Computed values

Crystal & Symmetry & Case & expt. & Functional & Remark & Result \\
\hline
defect chalcopyrite In$_{2}$HgTe$_{4}$ & I$\bar{4}$, no. 82 & - & band gap 0.86 eV (defect chalcopyrite, 298 K, structure assignment uncertain) & G0W0 with the Wannier-Mott model (from r²SCAN) & with the binding by the Wannier-Mott model & calculated optical bandgap at the G0W0/BSE level 1.42 eV; G0W0-BSE energy of the first direct exciton 1.42 eV \\
ordered Bi$_{2}$Te$_{2.5}$Se$_{0.5}$ & Cm, no. 8 & - & - & HSE06 with spin-orbit coupling & - & offset of the lowest direct bandgap above the fundamental bandgap (HSE06 hybrid functional with spin–orbit interaction) 0.07 eV; HSE06 band gap reduction due to spin-orbit coupling 0.76 eV \\
AgCu$_{2}$Y$_{6}$ & Immm, no. 71 & neutral copper vacancy, Cu-rich & - & DFT (r2SCAN) & - & E$_{form}$ 0.79 eV \\
CuZn2GaTe4 & I-42m & (102) surface & - & DFT (r2SCAN) & on (102), next to Ga and Te & r2SCAN activation energy for H$_{2}$ dissociation from the gas phase 1.079 eV; DFT-r2SCAN energy of side-by-side H$_{2}$ dissociation products 0.31 eV; transition-state energy E$_{TS}$ for dissociative adsorption of H$_{2}$ (r²SCAN) 1.08 eV \\
tetragonal AuCsI$_{3}$ perovskite & I4/mmm, no. 139 & - & - & r²SCAN+rVV10 & - & G-modulus 7 GPa; Young modulus 19 GPa \\
BiLaCaBaO$_{6}$ & P4$_{2}$/nnm, no. 134 & - & - & r²SCANh & - & net spin moment 0.00 μB/atom \\
Ga$_{10}$Si$_{2}$O$_{19}$ & Pm, no. 6 & - & - & hybrid DFT (HSE06) & - & calculated band-gap energy 4.50 eV \\
Sc5Ru & C2/m & (201) surface & - & r²SCAN+rVV10 & - & E$_{surf}$ 1.43 J/m^2 \\
Zn$_{2}$Pd$_{3}$Mg$_{3}$ & R3m, no. 160 & - & - & DFT (r2SCAN) & - & cell volume per atom 15.5 Å³ per atom \\
Zn$_{2}$GeTe$_{4}$ & I$\bar{4}$, no. 82 & - & - & r²SCAN+rVV10 & - & E$_{f}$ -0.31 eV/atom \\
(210) NiTaSi surface & Pnma, no. 62 & non-spin-polarized & - & DFT (r2SCAN) & - & E$_{surf}$ 2.40 J/m^2 \\
Sr3Al2O6 & P21/c & - & - & r²SCAN+rVV10 & - & cell volume per atom 15.5 Å³ per atom \\
calcite-type SrCO3 & R-3c & - & SrCO3 (Pnma): volume 12.76 Å³/atom (diffraction) & hybrid DFT (HSE06) & - & cell volume per atom 14.5 Å³ per atom \\
ordered Hg$_{0.5}$Cd$_{0.5}$Te & R3m, no. 160 & - & - & DFT (r2SCAN) & - & net spin moment 0.00 μB/atom \\
ZnPt$_{6}$Sb & Fm$\bar{3}$m, no. 225 & - & - & DFT (r2SCAN) & - & E$_{f}$ -0.29 eV/atom \\
cubic spinel zinc gallium oxide & - & - & electronic permittivity 3.78 (single crystal, infrared ellipsometry) & DFT (r2SCAN) & - & ε$_{elec}$ from r2SCAN 3.84 \\
CaV4O6 & P21/m & - & - & r²SCAN+U & - & G-modulus 85 GPa; Young modulus 220 GPa \\
NdB & R-3m & - & - & r²SCAN+D4 & - & E$_{f}$ -0.30 eV/atom \\
(010) Bi$_{3}$Pb$_{5}$ surface & Amm2, no. 38 & - & - & r²SCAN+rVV10 & - & vacuum work function 3.93 eV \\
TaTiN & P4/nmm, no. 129 & - & - & DFT (r2SCAN) & - & net spin moment 0.00 μB/atom \\
Zn$_{3}$Cu$_{6}$As$_{4}$S$_{12}$ & P1, no. 1 & - & - & hybrid DFT (HSE06) & - & calculated band-gap energy 1.72 eV \\
Cr$_{2}$Ba$_{2}$RbF$_{11}$ & I4/mmm, no. 139 & - & - & r²SCAN+U & - & equilibrium crystal shape (ECS) elongation 1.13; Wulff shape flatness 1; fractional area of the dominant set of symmetry-equivalent faces on the Wulff polyhedron 66 %; Wulff-shape surface energy Σγ_hkl A$_{hkl}$/ΣA_hkl 0.39 J/m^2; ΔE$_{f}$ (5 nm particle) -3.494 eV/atom; sphericity of the Wulff shape 0.91 \\
CuRh$_{2}$Mg$_{3}$ & P$\bar{3}$m1, no. 164 & - & - & r²SCAN+rVV10 & - & cell volume per atom 14.6 Å³ per atom \\
IrNiMg$_{2}$O$_{6}$ & R3, no. 146 & - & - & DFT (r2SCAN) & - & maximum local magnetic moment 1.30 Bohr magnetons; saturation magnetization 0.12 T; energy advantage of parallel spin alignment over the best alternative arrangement -207 meV per magnetic atom \\